As2 Hf1 Mg1 in R3m, (11-20) face, 5.7 Å film by HSE06 → calculated smallest direct gap 0.452 eV
Al1 Cu1 Se2 in R3m, (11-20) face, 5.9 Å film by HSE06 → calculated smallest direct gap 0.930 eV; vs experiment: bulk Al1 Cu1 Se2 (chalcopyrite, I-42d): band gap 2.67 eV (298 K)
Cd3 Mg1 S6 Zn2 in P31m, (10-10) face, 6.0 Å film by HSE12 → calculated smallest direct gap 3.810 eV
Se10 Sn3 Zr2 in C2/m, two-dimensional (2D) nanosheet, 1 layer by HSE12s → calculated smallest direct gap 1.668 eV
N3 Sc1 Y2 in P-3m1 by r2SCAN+SOC → calculated smallest direct gap 0.990 eV
Al1 Au1 S2 in P2/c, (010) face, 14.1 Å film by r2SCAN → calculated smallest direct gap 1.874 eV
F1 O3 Se1 Y1 in P21/c, (001) face, 7.0 Å film by HSE06 → calculated smallest direct gap 6.139 eV
K1 Na1 O2 Zn1 in C2/c, (001) face, 8.9 Å film by HSE06 → calculated smallest direct gap 2.998 eV
Rb2NaRhCl6 in P-3m1, (10-10) surface, 12.0 Å film by PBEsol → calculated smallest direct gap 1.841 eV
Cd2 I1 P3 in C2/c by HSE06 → calculated smallest direct gap 2.316 eV; vs experiment: Cd2 I1 P3 (Cc): band gap 1.83 eV
ordered Hg0.4Zn0.6Se0.2Te0.8 in R3m, (11-20) face, 4.4 Å film by HSE06 → calculated smallest direct gap 2.525 eV
Cs2MgBr4 in I4/mmm, (100) surface, 10.7 Å film by PBEsol → calculated smallest direct gap 3.848 eV